With HSE06 hybrid DFT, we obtain for a (001)-oriented surface of GaNiYb in Pnma, orthorhombic (14.7 Å film) a calculated band gap of 0.00 eV.
Calculations on Pd3S2 in R32 with DFT (PBEsol) yield a formation energy of -0.28 eV per atom.
Calculations on CuMo in P4/mmm, tetragonal with DFT (PBEsol) yield a density of states within about 0.4 eV of the Fermi level of 0.661 states/eV per atom.
With HSE06 hybrid DFT, we obtain for a neutral Xe interstitial in PtSnS in Pca21 (24-atom cell) a calculated widest gap near the Fermi level of 0.508 eV and a calculated gap between filled and empty levels of 0.000 eV.
With optB86b-vdW, we obtain for the (001) surface of HfMoGe in Pnma (8.3 Å film) a density of states within about 0.2 eV of the Fermi level of 0.612 states/eV per atom.
With HISS+SOC, we obtain for the (11-20) surface of LiAuC2 in P-6m2 (16.9 Å film) an ionization potential of 6.92 eV.
Calculations on silica in Ibam, orthorhombic with GW (G0W0@r2SCAN) yield a calculated widest gap near the Fermi level of 8.764 eV and a calculated gap between filled and empty levels of 8.764 eV. As measured, SiO2 (amorphous, fused silica) has a band gap of 9.0 eV (298 K).
Calculations on Ag2HgOSeSiTe2 in Cm, monoclinic with r2SCAN+rVV10 yield a calculated band gap of 0.61 eV.
Calculations on a free-standing 2D crystal of MoS6WZr in Cm, monoclinic (1 layer) with rVV10 yield an ionization potential of 6.24 eV.
With DFT (PBEsol), we obtain for the (11-20) surface of TlAsTe2 in R3m (4.2 Å film) a surface energy of 0.23 J/m².
With HSEsol, we obtain for Au4Ba2MgZn3 in P-4m2, tetragonal a density of states within about 0.4 eV of the Fermi level of 0.436 states/eV per atom.
With r2SCAN meta-GGA, we obtain for the Li_Ag defect (site 3 of 5) in Ag5PdSn2 in P3m1, trigonal (5% Li) (remark: doubtful: differences from other cells or methods may come from unequal k-meshes, smearings or other settings) a density of states within about 0.4 eV of the Fermi level of 0.324 states/eV per atom.
With r2SCAN meta-GGA, we obtain for the Cu_i[0] defect in Au6CuPd in P4/mmm, tetragonal (32-atom cell, from the pure elements) a formation energy of 2.10 eV.
With r2SCAN meta-GGA, we obtain for O4Sc4Se4Ti in C2/m, monoclinic a shortest distance between two atoms of 1.928 Å.
With HSE06 hybrid DFT, we obtain for a (110)-oriented surface of α-PbO2-type titanium dioxide (10.5 Å film) a calculated smallest direct gap of 4.313 eV. In experiments on bulk TiO2 (anatase, I41/amd), the smallest direct gap is 3.98 eV (experiment quoted from earlier work).
With HSE06+D3(BJ), we obtain for a sheet of NiTa2S6 in C2/m (1 layer) (remark: doubtful) a calculated smallest direct gap of 0.773 eV.
With PET-OMAD-S (machine-learned potential), we obtain for Ba2GaPt in R3m, rhombohedral an elastic constant C11 of 40.51 GPa, an elastic constant C12 of 21.13 GPa, an elastic constant C13 of -0.28 GPa, an elastic constant C33 of 0.07 GPa and an elastic constant C44 of -0.01 GPa.
With HISS+SOC, we obtain for a (100)-oriented surface of Au3Zr in Pmmn, orthorhombic (7.2 Å film) a work function of 4.65 eV.
Calculations on H4NF in P-43m with HSE06+BSE yield a binding energy of the lowest direct exciton of 1.143 eV, an energy of the lowest bright exciton of 7.537 eV and a refractive index at 589 nm with excitons of 1.595. Experiment gives H4NF (solid, P63mc) a refractive index of 1.315 (at 589 nm, hexagonal).
Calculations on Co3Mn4Ni in I4/mmm, tetragonal with DFT (PBEsol) yield a calculated band gap of 0.00 eV.
With HSE06 hybrid DFT, we obtain for a (11-20)-oriented surface of BaP2Pd2Sr in P-3m1, trigonal (4.1 Å film) a density of states within about 0.2 eV of the Fermi level of 0.339 states/eV per atom.
Calculations on a (001)-oriented surface of Fe2Ir5Ni2 in C2/m, monoclinic (11.1 Å film) with DFT (PBEsol) (remark: not the ground state) yield a surface energy of 2.90 J/m².
Calculations on the H_i[0] defect in MoNb2Si8W in Cmm2, orthorhombic (36-atom cell) with r2SCAN meta-GGA yield a density of states within about 0.4 eV of the Fermi level of 0.239 states/eV per atom.
With r2SCAN+D3(BJ), we obtain for MoS6SnW in Cm, monoclinic a mean distance from S to its 2 nearest neighbours of 2.451 Å.